DFT results

PET-OMat-S (machine-learned potential) gives tetragonal MoRhAl (space group I4mm) a bulk modulus of 204 GPa.

r2SCAN predicts that SnPbGe4S2Te4 (space group Cm) has a bulk modulus of 31 GPa.

MACE-MPA-0 (machine-learned potential) predicts that tetragonal Ag2ZnIn (space group I-4m2) has a bulk modulus of 66 GPa.

PET-OMAD-S (machine-learned potential) predicts that orthorhombic LuTaGe4 (space group Amm2) has a bulk modulus of 105 GPa.

MACE-MPA-0 (machine-learned potential) gives rhombohedral LaYSbTe (space group R3m) a bulk modulus of 55 GPa.

PBEsol gives tetragonal Nb4Au (space group I4/m) a bulk modulus of 187 GPa.

MACE-MPA-0 (machine-learned potential) gives cubic Mg4Au4GaSn3 (space group P-43m) a bulk modulus of 64 GPa.

MACE-MPA-0 (machine-learned potential) gives trigonal In2Al4P3Bi3 (space group P3m1) (remark: doubtful: it relaxed to a cell whose proportions differ from the given one's by over 8%) a bulk modulus of 54 GPa.

PBEsol gives orthorhombic RuCu5 (space group Cmmm) a bulk modulus of 190 GPa.

PBEsol predicts that tetragonal Ba3NiO4 (space group I4/mmm) has a bulk modulus of 93 GPa.

PBEsol gives orthorhombic W2Ru5Ir (space group Amm2) a bulk modulus of 350 GPa.

PET-MAD-S 1.6 (machine-learned potential) gives tetragonal CaLa2Zn (space group P4mm) a bulk modulus of 25 GPa.

PET-OMAD-S (machine-learned potential) predicts that zinc-blende CuI (at 0.5 GPa) has a bulk modulus of 51 GPa. In experiments on CuI (F-43m), the bulk modulus is 36.6 GPa (powder, high-pressure neutron diffraction).

PET-OMAD-S (machine-learned potential) predicts that rhombohedral Ba2AgO2F (space group R-3m) has a bulk modulus of 49 GPa.

PET-OMAD-S (machine-learned potential) gives rhombohedral BaPdZn2 (space group R-3m) a bulk modulus of 50 GPa.

PET-OMAD-S (machine-learned potential) predicts that monoclinic Cu2InScO4 (space group P2/m) has a bulk modulus of 138 GPa.